DFT results

[DSH] tellurium trioxide (TeO3) [P6322]: calculated largest energy gap near the Fermi level = 2.811 eV, calculated energy gap between occupied and unoccupied states = 2.811 eV; vs measured: TeO3 (VF3-type rhombohedral (phase I, beta-TeO3), R-3c): band gap 3.25 eV (powder)